Calculated properties

Formula & Space group & System & Method & Remark & Result & measured \\
\hline
hcp Y & - & (0001) plane strained biaxially by +2.4% & PBEsol & - & volume per atom 32.3 Å³ per atom & unstrained Y (P63/mmc): volume = 33.18 Å³/atom (diffraction) \\
monoclinic NbTi2Zr2N5 & C2/m, No. 12 & biaxially strained by -3% in the (001) plane, cell otherwise fixed & r²SCAN & - & near-Fermi-level density of states (DOS, window half-width ≈ 0.2 eV) 0.359 states/eV per atom; strain energy 44.05 meV/atom; mean biaxial stress (tension positive) -23.08 GPa & - \\
sphalerite ZnSe & - & (111) plane strained biaxially by +1% & HSE06@PBE & - & calculated energy gap 1.99 eV & unstrained ZnSe (zincblende, F-43m): band gap = 2.7 eV (298 K) \\
beta-Sn3N4 & P63/m & - & PBE & without LO-TO splitting & top zone-centre optical mode 732 cm-1 & - \\
monoclinic VLaSe4 & P2/m, No. 10 & - & rVV10 & - & magnetization M 0.25 Bohr magnetons per atom & - \\
cubic Sn3Si5 & P-43m, No. 215 & - & PET-OMAD-S (machine-learned potential) & - & formation energy 0.13 eV/atom & - \\
corundum-type Ti2O3 & - & (0001) plane strained biaxially by +3% & PET-OMat-S (machine-learned potential) & - & volume per atom 10.8 Å³ per atom & unstrained Ti2O3 (R-3c): volume = 10.53 Å³/atom (diffraction) \\
cubic ZrN & - & - & PBE & without LO-TO splitting & top zone-centre optical mode 477 cm-1 & - \\
tetragonal Al4Cu15 & P4/mmm, No. 123 & (001) plane strained biaxially by -2% & PBE & - & near-Fermi-level density of states (DOS, window half-width ≈ 0.4 eV) 0.311 states/eV per atom; mean biaxial stress (tension positive) -3.260 GPa & - \\
hexagonal ScB3N4 & P-6m2, No. 187 & in the AlB3N4 lattice & PBE+D3(BJ) & - & average nearest-neighbor distance 1.563 Å; Sc-site bond length averaged over the 3 nearest neighbours 1.563 Å & - \\
monoclinic AlScLa2O6 & C2/m, No. 12 & (100) plane strained biaxially by -1.5% & LDA & - & calculated direct gap Eg,dir 4.183 eV & - \\
tetragonal Ni3Pt3FeCu & P-4m2, No. 115 & - & PBE & - & density 13.99 g/cc; average nearest-neighbor distance 2.592 Å; length of lattice vector a 3.721 Å; cell parameter along the c axis 7.551 Å; Cu-site bond length averaged over the 12 nearest neighbours 2.693 Å & - \\
monoclinic Zr2I3Br3 & Pm, No. 6 & - & HSE06 & - & calculated energy gap 0.38 eV & - \\
trigonal Sc3B5N8 & P3m1, No. 156 & - & PET-OMAD-S (machine-learned potential) & doubtful: it includes the strain energy of another functional's geometry & formation energy -0.55 eV/atom & - \\
trigonal Mg2CaSb2 & P-3m1, No. 164 & +0.5% uniaxial deformation along [11-20] & PBE & - & static k value 17.6 & - \\
rhombohedral MoZrN2 & R-3m, No. 166 & - & WC & - & near-Fermi-level density of states (DOS, window half-width ≈ 0.2 eV) 0.540 states/eV per atom; ⟨vF⟩ 4.755 10⁵ m/s & - \\